Formula	Space group	Case	Functional	Remark	Result	measured
BAlN2	P3m1	-	SevenNet-0 (machine-learned potential)	-	volume 8.2 A^3/atom	-
ordered Mg$_{0.25}$Cd$_{0.5}$Hg$_{0.25}$S	#8	-	PBE+D3(BJ)	-	computed band gap 1.11 eV	-
zinc-blende iron mononitride	-	(001) plane strained biaxially by +2.4%, remaining dimensions unchanged	PET-MAD-S 1.6 (machine-learned potential)	-	lowest optical phonon frequency at Γ (imaginary shown as negative) 618.6 cm-1	-
defect chalcopyrite zinc selenogallate	-	-	GGA-PBE	-	electron effective mass m* 0.14 m_0	-
In3BP2As2	Pmm2	-	PET-OMAD-S (machine-learned potential)	-	volume 22.5 A^3/atom	-
BaNi$_{2}$B$_{2}$O$_{7}$	#63	-	PBE+U	-	computed k-mesh bandgap (can be wider than the actual bandgap, values under 0.1 eV given as 0) 1.84 eV	-
MgSnO$_{2}$ (magnesium tin oxide)	#11	under +3.6% shear between [001] and [010]	HSE06@PBE	-	computed minimum direct energy gap 3.131 eV	-
Li$_{2}$CuAs (lithium copper arsenide)	#225	-	HSE06+D3(BJ)	-	computed band gap 0.00 eV	-
TiMoSe$_{4}$ (titanium molybdenum selenide)	#187	-	LDA	doubtful: it includes the strain energy of another functional's geometry	formation energy -0.85 eV/atom	-
ordered GaSe$_{0.25}$S$_{0.75}$	#156	+1% isotropic strain within the (0001) plane	PBE+D3(BJ)	-	computed band gap 1.16 eV	-
ordered NbAs$_{0.5}$P$_{0.5}$	#44	+1% isotropic strain within the (001) plane	AM05	doubtful	density of states within about 0.2 eV of the Fermi energy 0.172 states/eV per atom	-
intermetallic MnCoPt$_{2}$Ni$_{4}$	#25	-	PET-OMat-S (machine-learned potential)	-	arithmetic mean of the Voigt and Reuss shear moduli 88.35 GPa; VRH-averaged elastic modulus E 227.7 GPa; VRH Poisson's ratio 0.289; longitudinal sound speed in the polycrystalline material 4.911 km s⁻¹; aggregate shear-wave velocity V$_{S}$ 2.677 km s⁻¹; Debye temperature (elastic) 383.7 K	-
MnZnO2	Pmc21	-1% biaxial strain in the (001) plane	optB88-vdW	-	highest spin moment of any atom 4.516 Bohr magnetons; E$_{strain}$ 1.246 meV atom⁻¹; ⟨σ$_{∥}$⟩ (tension positive) -1.528 GPa	-
hexagonal-diamond germanium	-	-	r²SCAN	-	elastic stiffness c44 44.14 GPa; VRH Poisson's ratio 0.204; Vickers hardness (empirical model) 8.177 GPa; longitudinal sound speed in the polycrystalline material 5.254 km s⁻¹; aggregate shear-wave velocity V$_{S}$ 3.205 km s⁻¹; Debye temperature (elastic) 371.2 K	Ge (Fd-3m): Poisson's ratio 0.207 (isotropic average of measured elastic constants), Knoop hardness 750 kgf/mm², longitudinal speed of sound 5.18 km/s (293 K); Ge (cubic, Fd-3m): transverse speed of sound 3.207 km/s (0 K); Ge (phase not stated): Debye temperature 374 K (low temperature limit)
InSbSe$_{2}$Te	#160	-	PBE+D3(BJ)	-	lowest optical phonon frequency at Γ (imaginary shown as negative) 44.54 cm-1	-
Ba2SrTi3O9	Cm	-	rigid-ion Morse (force field)	doubtful	volume 12.6 A^3/atom	-
Ca$_{2}$SrIrO$_{6}$ (calcium strontium iridium oxide)	#225	-	GGA-PBEsol	-	crystallographic density D$_{x}$ 5.179 g/cc; average nearest-neighbor distance ⟨d$_{NN}$⟩ 2.152 Å; unit-cell edge length a 8.363 Å; mean distance d$_{avg}$ of the 12 nearest atoms from the Ca site 2.963 Å	-
ordered In$_{0.4}$Ga$_{0.6}$As	#5	uniaxially strained by -3.6% along [100]	GGA-PBEsol	-	unit-cell edge length a 12.53 Å; unit cell dimension b 5.925 Å; lattice constant c 8.982 Å; crystallographic density D$_{x}$ 5.535 g/cc; average nearest-neighbor distance ⟨d$_{NN}$⟩ 2.477 Å; shortest center-to-vertex distance in the Ga coordination polyhedron 2.439 Å	-
cobalt monoboride	#62	-1.6% isotropic strain within the (001) plane	PET-MAD-S 1.6 (machine-learned potential)	-	volume 7.4 A^3/atom	unstrained CoB (Pnma): volume 7.86 Å³/atom (diffraction)
SiGe	Pmna	+3% shear strain between [100] and [010]	MACE-MPA-0 (machine-learned potential)	-	E$_{strain}$ 1.915 meV atom⁻¹; shearing stress (τ) 0.942 GPa	-
dicobalt phosphide	#225	lattice fixed to that of Ir$_{2}$P	GGA-PBEsol	-	density of states within about 0.2 eV of the Fermi energy 0.902 states/eV per atom; mean Fermi velocity ⟨v$_{F}$⟩ 3.263 10⁵ m/s; arithmetic mean of the Voigt and Reuss shear moduli 52.00 GPa; VRH-averaged elastic modulus E 119.0 GPa; elastic stiffness c11 171.0 GPa; elastic stiffness c12 -2.01 GPa	-
ordered SrHf$_{0.5}$Ti$_{0.5}$O$_{3}$	#83	-0.75% isotropic strain within the (001) plane	GGA-PBE	-	relative change in the (001) interplanar spacing 0.481 %	-
PbSnC$_{2}$ (lead tin carbide)	#115	-	GGA-PBEsol	doubtful	elastic stiffness c44 98.80 GPa; VRH Poisson's ratio 0.245; longitudinal sound speed in the polycrystalline material 4.989 km s⁻¹; aggregate shear-wave velocity V$_{S}$ 2.901 km s⁻¹; Debye temperature (elastic) 372.8 K	-
intermetallic PdAuSn$_{8}$	#21	+2% isotropic strain within the (001) plane	GGA-PBE	-	density of states within about 0.2 eV of the Fermi energy 0.465 states/eV per atom; ⟨σ$_{∥}$⟩ (tension positive) 1.567 GPa	-
zinc-blende AlP	F-43m	-1% biaxial strain in the (001) plane	GGA-PBEsol	-	static dielectric constant ε$_{0}$ 10.4	unstrained AlP (F-43m): static permittivity 9.8 (300 K)
cubic PbHfO3	Pm-3m	at 12 GPa	LDA (VWN)	-	computed minimum direct energy gap 2.386 eV	PbHfO3 (perovskite, Pbam) at ambient pressure: band gap 3.4 eV (optical measurement)
Fe$_{6}$PtGe (iron platinum germanide)	#123	uniaxially strained by -0.8% along [001]	WC	-	density of states within about 0.2 eV of the Fermi energy 0.788 states/eV per atom; spin polarisation near the Fermi level -23.01 %; highest spin moment of any atom 2.588 Bohr magnetons	-
Al2PAs	R3m	-	revPBE	-	m$_{h}$* (harmonic average over directions) 0.296 m_0	-
Mg3PAs	Pmm2	-	GGA-PBEsol	-	first-shell P bond distance (max.) 2.639 Å	-
actinium dihydride	#225	uniaxially strained by -1.5% along [111]	r²SCAN	-	unit-cell edge length a 5.900 Å; crystallographic density D$_{x}$ 7.409 g/cc; average nearest-neighbor distance ⟨d$_{NN}$⟩ 2.542 Å; shortest center-to-vertex distance in the Ac coordination polyhedron 2.542 Å; first-shell Ac bond distance (max.) 2.559 Å; average Poisson strain 0.257 %	unstrained AcH2 (Fm-3m): density 8.35 g/cm³ (298 K); unstrained AcH2 (fcc, Fm-3m): a = 5.67 Å
intermetallic TiCuAl	#156	-	PET-OMat-S (machine-learned potential)	-	bulk modulus K 97 GPa	-
cubic sodium metatantalate	-	P = 16 GPa	r2SCAN+D3(BJ)-ATM+SOC	doubtful	m$_{h}$* (harmonic average over directions) 1.529 m_0	-